Formula; Space group; Functional; Cell volume per atom [Å^3/atom]; experiment
Pt3Fe; I4/mmm, No. 139; MACE-MPA-0 (machine-learned potential); 14.9; Pt3Fe (Pm-3m): volume = 14.42 Å³/atom (diffraction)